First-principles data

In experiments on AgGa (Pm-3m), the volume is 15.94 Å³/atom (diffraction). Within vdW-DF3-opt2, rhombohedral AgGa (space group R-3m, rhombohedral) is found to have a V/N of 17.2 Å3/atom.
Within r2SCAN meta-GGA, V6WPt (space group I4/mmm) is found to have a calculated bandgap energy of 0.00 eV.
Within DFT-LDA, tetragonal Ta2AuMg (space group P4/mmm, tetragonal) is found to have a DOS within ~0.2 eV of E_F of 0.791 states/eV per atom and a mean carrier speed at the Fermi energy of 4.344 10⁵ m/s.
trigonal GaAl2P3 (space group P3m1, trigonal) (-2.4% (0001) biaxial strain) was studied in DFT (PBEsol) (remark: without LO-TO splitting), where its highest Γ-point phonon frequency equals 456 cm⁻¹.
Within r2SCAN meta-GGA, tetragonal CaWO4 (space group I41/a, tetragonal) (strained +1.5% in shear between [001] and [110]) is found to have a mean nearest-neighbor separation of 1.894 angstrom, a d_min(Ca–first shell) of 2.421 angstrom and a d_max from Ca to its first coordination shell of 2.484 angstrom.
Within DFT-LDA, orthorhombic Ta3Cu (space group Cmmm, orthorhombic) is found to have a lowest optical phonon frequency at Γ (imaginary shown as negative) of 66.10 cm⁻¹.
Within HSE06 hybrid DFT, YWO4 (space group Cmmm) (-3% biaxial strain in the (001) plane, other dimensions held) is found to have a calculated bandgap energy of 0.00 eV.
trigonal CsMgSbBr6 (space group P312, trigonal) was studied in MS-PBEl (remark: doubtful), where its average electron effective mass equals 1.51 m0.
Y2In2GaN5 (space group R-3m) (-1.5% biaxial strain in the (10-10) plane) was studied in DFT (PBEsol) (remark: without LO-TO splitting), where its highest Γ-point phonon frequency equals 590 cm⁻¹.
Within HSE06 hybrid DFT, orthorhombic La6Al3ZnCd2 (space group Cmmm, orthorhombic) is found to have a calculated bandgap energy of 0.00 eV.
tetragonal Ga4AlN4As (space group I-4m2, tetragonal) was studied in DFT (PBEsol), where its DOS within ~0.2 eV of E_F equals 0.093 states/eV per atom.
Within r2SCAN meta-GGA, cubic HfIrCo4 (space group F-43m, cubic) (remark: without LO-TO splitting) is found to have a highest Γ-point phonon frequency of 301 cm⁻¹.
trigonal ordered BeCd0.25Zn0.75S2 (space group P3m1, trigonal) was studied in PET-MAD-S 1.6 (machine-learned potential), where its V/N equals 17.6 Å3/atom.
Within vdW-DF3-opt2, trigonal CaScCu2Pb2 (space group P-3m1, trigonal) (+1.5% (0001) biaxial strain) (remark: doubtful) is found to have a strain energy of 2.409 meV per atom.
MnRu4Ga3 (space group R-3m) was studied in optB86b-vdW (remark: not the ground state), where its net magnetization equals 0.29 μB per atom.
V2CrMoPt8 (space group Fmmm) was studied in r²SCAN+rVV10 (remark: not the ground state; doubtful), where its DOS within ~0.4 eV of E_F equals 0.689 states/eV per atom, its degree of spin polarisation around E_F equals 10.69 % and its largest atomic spin magnetic moment equals 2.768 μB.
rhombohedral CsKS (space group R-3m, rhombohedral) was studied in SCAN, where its directionally averaged hole effective mass (harmonic mean) equals 3.380 m0.
orthorhombic ordered CdS0.4Se0.4Te0.2 (space group Imm2, orthorhombic) was studied in PET-MAD-S 1.6 (machine-learned potential), where its lowest optical phonon frequency at Γ (imaginary shown as negative) equals 33.00 cm⁻¹, its average lattice thermal conductivity at 300 K equals 4.420 W/m·K and its isotopically pure lattice thermal conductivity κ_pure at 300 K, averaged over x, y and z equals 4.486 W/m·K.
hexagonal Sc3IrGa2Al3 (space group P-62m, hexagonal) was studied in HSE06 hybrid DFT, where its DOS within ~0.2 eV of E_F equals 0.273 states/eV per atom.
TiGeO4 (space group C2/m) was studied in rigid-ion Morse (force field), where its V/N equals 10.8 Å3/atom.
Within DFT (PBEsol), tetragonal TaNbGe (space group I4mm, tetragonal) is found to have a DOS within ~0.2 eV of E_F of 0.524 states/eV per atom, a mean carrier speed at the Fermi energy of 4.848 10⁵ m/s, a Hill shear modulus of 93.16 GPa, a VRH-averaged elastic modulus E of 240.5 GPa, a single-crystal elastic constant C11 of 292.1 GPa and a single-crystal elastic constant C12 of 144.9 GPa.
orthorhombic FrNa4Br5 (space group Immm, orthorhombic) was studied in r2SCAN meta-GGA, where its lowest optical phonon frequency at Γ (imaginary shown as negative) equals -53.40 cm⁻¹, its average electronic part of the relative permittivity equals 2.666 and its isotropically averaged refractive index n(λ → ∞) equals 1.633.
trigonal Ba3STe2 (space group P-3m1, trigonal) was studied in MGGAC, where its average electron effective mass equals 0.42 m0.
Within DFT (PBEsol), orthorhombic La2Ag3AuSi4 (space group C222, orthorhombic) (under 1.5 GPa) is found to have a V/N of 18.8 Å3/atom.
monoclinic Zr2V2CN (space group P2/m, monoclinic) was studied in r²SCAN+D3(BJ) (remark: without LO-TO splitting), where its highest Γ-point phonon frequency equals 677 cm⁻¹.
orthorhombic ZrAuCu2 (space group Pmm2, orthorhombic) (with the lattice vectors of ZrAuAg2) was studied in DFT (PBEsol), where its dimensionless electron–phonon coupling λ_el-ph equals 0.718 and its average distance an electron travels between collisions at 300 K equals 3.291 nm.
CsGaPH (space group P3m1) was studied in DFT-LDA, where its single-crystal elastic constant C13 equals 24.82 GPa, its single-crystal elastic constant C33 equals 54.21 GPa, its single-crystal elastic constant C44 equals 30.58 GPa, its Poisson's ratio (Hill) equals 0.243, its speed of sound (longitudinal, polycrystalline) equals 4.185 km/s and its v_t (polycrystal) equals 2.438 km/s.
Within HSE06 hybrid DFT, cubic CuBC4N4 (space group P-43m, cubic) (-4.5% [001] uniaxial strain, lateral dimensions fixed) is found to have a lowest optical phonon frequency at Γ (imaginary shown as negative) of 58.81 cm⁻¹.
Within HSE06 hybrid DFT, BaPb3S4 (space group Cmmm) (-0.8% uniaxial strain along [010]) is found to have a calculated direct gap E_g,dir of 1.328 eV.
tetragonal Ti6Nb4CoPd (space group I4/mmm, tetragonal) (+1% (110) biaxial strain) was studied in HSE06 hybrid DFT, where its calculated bandgap energy equals 0.00 eV.
orthorhombic Sn3CuO4 (space group Amm2, orthorhombic) was studied in LAK (remark: doubtful: it includes the strain energy of another functional's geometry), where its formation enthalpy equals -1.23 eV/atom.
hexagonal Ti3Ru2CoAl3 (space group P-62m, hexagonal) was studied in mBEEF, where its V/N equals 14.3 Å3/atom.